{"compound": "ZrRu₂Sn", "space_group": "Fm-3m, No. 225", "system": "(001) in-plane biaxial strain of +0.5%", "method": "MS-PBEl", "atomic volume [Å3/atom]": 17}
{"compound": "rock-salt InP", "space_group": "Fm-3m", "system": "-2.25% uniaxial strain along [111]", "method": "DFT-LDA", "DOS within ~0.2 eV of EF [states/eV per atom]": 0.541, "⟨vF⟩ [10⁵ m/s]": 7.514, "energy relative to the unstrained structure [meV per atom]": 3.080, "σ (uniaxial, tension positive) [GPa]": -2.154}
{"compound": "CsLiCu₂Br₄", "space_group": "I222, No. 23", "system": "ε_[100] = +0.5%, uniaxial", "method": "r2SCAN meta-GGA", "remark": "without LO-TO splitting", "highest optical phonon frequency at Γ [1/cm]": 306}
{"compound": "stannite-type Cu₂HgSnTe₄", "system": "under +1.5% shear between [110] and [001]", "method": "HSEsol", "calculated energy gap [eV]": 0.3}
{"compound": "LiAg₃Sr₄As₄", "space_group": "I-42m, No. 121", "method": "SOGGA", "atomic volume [Å3/atom]": 23}
{"compound": "MgLiVO4", "space_group": "Cmcm", "system": "at 10 GPa", "method": "HSE06 hybrid DFT", "atomic volume [Å3/atom]": 10, "experiment": "MgLiVO4 (Cmcm) at ambient pressure: volume = 10.80 Å³/atom (293 K, diffraction)"}
{"compound": "Ti3BC3", "space_group": "P4/mmm", "method": "MS-B86bl", "calculated energy gap [eV]": 0.0}
{"compound": "SrAl₂O₄", "space_group": "C2, No. 5", "system": "(010) in-plane biaxial strain of -1.5%", "method": "r2SCAN meta-GGA", "distance from strontium to the furthest atom in its first coordination sphere [Å]": 2.661, "lattice strain perpendicular to the (010) planes [%]": 1.284}
{"compound": "MgZn3S2Te2", "space_group": "C2", "method": "r2SCAN meta-GGA", "directionally averaged hole effective mass (harmonic mean) [m_e]": 0.431, "highest zone-center phonon frequency of the computed cell [1/cm]": 348.9, "enthalpy of mixing ΔH_mix from the I-42d end members Mg₂STe and Zn₂STe [meV per atom]": 9.346}
{"compound": "Mg₂SiO₄", "space_group": "Fd-3m, No. 227", "system": "ε_[111] = -3%, uniaxial", "method": "PBEsol+D3(BJ)", "energy relative to the unstrained structure [meV per atom]": 8.439, "σ (uniaxial, tension positive) [GPa]": -9.518}
{"compound": "MgIn2Se4", "space_group": "I-42m", "system": "+0.8% biaxial strain in the (110) plane", "method": "HSE06 hybrid DFT", "atomic volume [Å3/atom]": 29}
{"compound": "Y₂Ga₂AlSb₅", "space_group": "R3m, No. 160", "method": "LC-ωPBE", "calculated minimum direct band gap [eV]": 5.136}